DFT results

rMS-RPBEl gives MgMnCuPt (space group F$\bar{4}$3m, #216) (remark: not the ground state) an average volume per atom of 14.8 Å^3/atom.

DFT (r2SCAN) gives Au4InSn2Sb (space group I4/mmm) an average volume per atom of 23.0 Å^3/atom.

DFT-PBEsol gives Ta3Ru3Pd2 (space group Pmmm) (-0.75% biaxial strain in the (100) plane) an average volume per atom of 15.0 Å^3/atom.

DFT (r2SCAN) gives lithium hexafluoromolybdate(IV) (space group P312, #149) (-1.5% equibiaxial strain in (0001)) an average volume per atom of 10.8 Å^3/atom. Experiment gives unstrained Li2MoF6 (P42/mnm) a volume of 11.21 Å³/atom (diffraction).

DFT-PBEsol predicts that CoLa2C2 (space group I4/mmm) has an average volume per atom of 17.9 Å^3/atom.

TPSS gives Y$_3$Tl (space group Pm$\bar{3}$m, #221) (+1.5% equibiaxial strain in (111)) an average volume per atom of 28.9 Å^3/atom.

DFT (r2SCAN) predicts that Ni$_2$BC (space group P2$_1$/m, #11) has an average volume per atom of 8.0 Å^3/atom.

vdW-DF-cx gives SrCa3Mg4 (space group P4/mmm) an average volume per atom of 31.8 Å^3/atom.